DFT results

## InAlPSb [P21/m], +2% biaxial strain in the (001) plane
TPSS results
DOS within ~0.2 eV of EF: 0.323 states/eV per atom

## cubic MoWNb2 [Fm-3m]
DFT (LDA) results
mean atomic volume: 16.1 Å³/atom

## rhombohedral B2AsBi [R3m]
r2SCAN+SOC results
mean atomic volume: 17.0 Å³/atom

## tetragonal CHN, at a pressure of 2 GPa
HSE06+D3 results
relative volume change: -17.59 %

## rhombohedral LiSbSe2 [R-3m]
DFT-PBEsol results
computed VBM–CBM gap: 0.52 eV

## anti-K2NiF4-type K4OBr2, +2% uniaxial strain parallel to [110]
DFT-PBEsol results
mean atomic volume: 31.1 Å³/atom
measured: unstrained K4OBr2 (I4/mmm): volume 31.25 Å³/atom (diffraction)

## hexagonal IrCoTa [P63/mmc]
BEEF-vdW results
heat of formation: -0.45 eV/atom

## C12H12Br4CuN2 [P-1], at 4 GPa
PBEsol+DMFT results
maximum dynamically screened moment of a d shell in the paramagnetic state: 0.185 Bohr magnetons
max. instantaneous d moment: 0.544 Bohr magnetons

## MnFe2Ni8 [C2/m], +3.6% uniaxial strain along [100]
DFT-PBEsol results
unit cell dimension a: 13.05 angstrom
b-axis length: 3.426 angstrom
c lattice constant: 5.548 angstrom
D_calc: 8.848 g/cm³
mean NN distance: 2.444 angstrom
shortest Fe–neighbor distance in the first coordination shell: 2.430 angstrom

## In2BiS4 [Imma], +4.5% uniaxial strain along [010], other dimensions held
DFT (r2SCAN) results
computed VBM–CBM gap: 0.00 eV

## tetragonal FeRb2F5 [P4/mmm]
hybrid DFT (HSE06) results
remark: doubtful: two programs disagree under PBEsol
computed VBM–CBM gap: 4.79 eV

## Na3VSSe3 [R3m], on the lattice of Ag3VSSe3
DFT-PBEsol results
computed VBM–CBM gap: 1.35 eV

## RhCo3C [Pm-3m]
RPA@PBEsol results
remark: doubtful: it includes the strain energy of another functional's geometry
heat of formation: 0.29 eV/atom

## triclinic IAtCl2 [P-1], at a pressure of 0.5 GPa
PET-MAD-S 1.6+D3(BJ) (machine-learned potential) results
mean atomic volume: 33.3 Å³/atom

## trigonal Sc2KBr6 [P-31m]
rSCAN results
DOS within ~0.2 eV of EF: 1.132 states/eV per atom

## hexagonal Sn2Rh3Ca [P6/mmm], fixed CaRh3Ge2 cell
WC results
remark: doubtful
DOS within ~0.2 eV of EF: 0.262 states/eV per atom